Computed values

formula	symmetry	case	theory	theoretical direct band gap [eV]	experimental value
TiO2(B)	C2/m	(001) surface, 6.3 Å film	GLLB-SC	4.908	bulk TiO2 (anatase, I41/amd): smallest direct gap = 3.5 eV
CdZnS2	P3m1	(11-20) surface, 3.9 Å film	PBE+D3(BJ)	2.720	-
Tl2As2TiS6	P-3	-	DFT-r2SCAN	1.275	-
4H-CdI2	-	-	HSE06@PBE	3.208	smallest direct gap = 3.8 eV (at an unstated temperature, by optical reflectivity, on a single crystal)